crystal, space group, case, expt., functional, remark, result
AgZn₄, C2/m, "(0 0 1)-oriented surface, 16.5 Å thin film", -, HSE06, doubtful, electronic density of states near the Fermi level (within about 0.2 eV) 0.218 states/eV per atom
MoRu₅Co, P3m1, "Cu_Ru center (site 4 of 10), dopant: Cu, 3.33%", -, HSE06, -, electronic density of states near the Fermi level (within about 0.4 eV) 0.682 states/eV per atom; maximum atom-resolved spin moment 2.273 Bohr magnetons
BeCu₂Cl₄, I4̄2m, "Cuᵢ× center, relative to the pure elements, supercell of 35 atoms", -, r2SCAN, -, formation enthalpy 2.8 eV
Hf4FePt, P4/mcc, "(101) surface, 4.2 Å film", -, r2SCAN+rVV10, -, electronic density of states near the Fermi level (within about 0.2 eV) 1.097 states/eV per atom
zircon-type gadolinium chromate(V), -, "(1 1 0)-oriented surface, 5.1 Å thin film", -, r2SCAN, doubtful: it includes the strain energy of another functional's geometry, γ_surf 0.8 J/m²
Ti3Ta2NbRu6, P4mm, "neutral Ta vacancy (next to 8 Ru, 4 Ta and 2 Ti), 24-atom cell", -, r2SCAN, -, mean outward displacement of first-shell atoms from the defect site -0.020 Å; maximum change in position of a host atom 0.084 Å
Ca₄PdN₂, Cmcm, "Ba_Ca center (4-fold site), 1-in-16 replacement", -, r2SCAN+SOC, -, calculated maximum bandgap in the neighbourhood of the Fermi energy 0.720 eV; calculated highest occupied to lowest unoccupied eigenvalue gap 0.720 eV
Ba₂PdAg₃Sb₄, P4̄m2, -, -, PBEsol, doubtful, electronic density of states near the Fermi level (within about 0.4 eV) 0.376 states/eV per atom
BaIr₄Si₄, I4/m, -, -, SevenNet-l3i5 (machine-learned potential), -, B_0 147 GPa
GdCu2In, Fm-3m, "(110) surface, 7.0 Å film", -, PBEsol, -, avg. NN distance r_NN 2.750 Å; geometric slab thickness excluding atomic radii 4.862 Å; shortest interatomic distance 2.730 Å
Ca₂MnWN₄, Pmn2₁, "Ca_Mn× center, periodic cell with 32 atoms", -, HSE06, -, calculated maximum bandgap in the neighbourhood of the Fermi energy 2.810 eV; calculated highest occupied to lowest unoccupied eigenvalue gap 2.810 eV; total spin magnetic moment of the cell 5 Bohr magnetons; maximum atom-resolved spin moment 4.172 Bohr magnetons
NbMo₃S₆Se₂, Pm, "As_Se center (next to 1 Mo and 2 Nb), 1-in-4 replacement", -, MACE-MPA-0 (machine-learned potential), doubtful: it includes the strain energy of another functional's geometry, substitutional energy 1.3 eV
Hf₂Nb₂CN₃, P4/mmm, "Nb_Hf× center (next to 2 C and 4 N), periodic cell with 32 atoms", -, r2SCAN, -, electronic density of states near the Fermi level (within about 0.4 eV) 0.382 states/eV per atom
α-cristobalite-type beryllium fluoride, -, "O_F center, 1-in-16 replacement", -, r2SCAN, -, a-axis length 4.713 Å; length of lattice vector c 6.302 Å; mean dopant–neighbour distance over the 2 closest atoms 1.610 Å; relative change in volume per atom 0.286 %
ordered Ga₀.₇₅Al₀.₂₅P₀.₆₂₅As₀.₃₇₅, Pm, "Pᵢ× center, relative to the pure elements, supercell of 32 atoms", -, TM, doubtful: it includes the strain energy of another functional's geometry, formation enthalpy 2.6 eV
hexagonal gallium phosphide, -, "Ta_Ga center, 1-in-18 replacement", "GaP (P63mc): band gap = 2.19 eV (nanostructure, film, 10 K, photoluminescence excitation)", PBEsol, doubtful, calculated maximum bandgap in the neighbourhood of the Fermi energy 0.618 eV
AsPSe3, C2/m, -, -, r2SCAN+D3(BJ), -, ΔH_f 0.0 eV atom⁻¹
Ba₂GaAsO, P1̄, "V_Ga× center, relative to the pure elements, supercell of 30 atoms", -, HSE06, doubtful: it includes the strain energy of another functional's geometry, formation enthalpy 1.3 eV
Sc₂Ni₅Cu₅, Pmmm, "Scᵢ× center, periodic cell with 24 atoms", -, PBEsol, -, electronic density of states near the Fermi level (within about 0.4 eV) 0.687 states/eV per atom
CaAg5, F-43m, "neutral Ag vacancy (16-fold site), 24-atom cell, Ca-rich", -, r2SCAN, doubtful: a label or description may not fit the structure that was computed, formation enthalpy 0.6 eV
Y₂Rh₃GaGe₄, P4̄m2, "In_Ga center, 1-in-4 replacement", -, HSE06, -, electronic density of states near the Fermi level (within about 0.4 eV) 0.354 states/eV per atom
ordered Hf₀.₅Ti₀.₅S₂, P2₁, "(1 0 0)-oriented surface, 5.8 Å thin film", -, r2SCAN, -, γ_surf 0.3 J/m²
AgZn₂AlS₄, I4̄2m, -, -, LDA, -, harmonic mean of the directional hole effective masses 0.510 m0; G_H 27.15 GPa; Hill Young's modulus E_H 73.35 GPa; elastic modulus C11 104.1 GPa; elastic modulus C12 70.30 GPa; elastic modulus C13 70.86 GPa
Fe₂Co₅, C2/m, -, -, PBEsol, -, a-axis length 4.248 Å; b lattice parameter 2.449 Å; length of lattice vector c 14.18 Å; density 9.197 g/cm^3; avg. NN distance r_NN 2.449 Å; mean bond length at the Fe site for 12-fold coordination 2.467 Å